The (0001) surface of corundum-type In2O3 (space group R-3c) (12.1 Å film) was studied in PET-MAD-S 1.6 (machine-learned potential), where its E<sub>surf</sub> equals 1.40 J m-2. The (001) face of FeAs<sub>4</sub> (space group C2/c) (film thickness 20.7 Å) was studied in DFT-PBEsol (remark: doubtful), where its E<sub>surf</sub> equals 0.70 J m-2. InGa<sub>3</sub>O<sub>6</sub> (space group Cm) was studied in PBE0@PBE, where its computed E<sub>gap</sub> equals 4.06 eV. Experiment gives In0.5Ga1.5O3 (alloy, monoclinic beta-Ga2O3 type (dominant), C2/m) a band gap of 4.55 eV (film). Al<sub>3</sub>Au (space group Pm-3m) was studied in DFT-PBE, where its volume per atom equals 16.6 Å³ per atom. Within PET-MAD-S 1.6 (machine-learned potential), GaTaC<sub>2</sub> (space group R3m) is found to have a ΔE<sub>f</sub> of 0.16 eV per atom. FeCoTi<sub>2</sub> (space group Fm-3m) was studied in DFT-PBE, where its N(E) within ~0.4 eV of E<sub>F</sub> equals 0.700 states/eV per atom, its spin polarization around the Fermi energy equals 41.34 % and its highest spin magnetic moment among all atomic sites equals 0.837 μ_B. Within MACE-MPA-0 (machine-learned potential), the (100) face of CoPdSi<sub>2</sub> (space group P2<sub>1</sub>) (film thickness 9.2 Å) is found to have an E<sub>surf</sub> of 1.11 J m-2. Within DFT-PBE, cubic inverse perovskite Ca<sub>3</sub>GeO (remark: doubtful) is found to have a polycrystalline longitudinal sound velocity of 6.135 km/s, a polycrystalline transverse sound velocity of 3.879 km/s and a Debye temperature from elastic wave velocities of 456.9 K.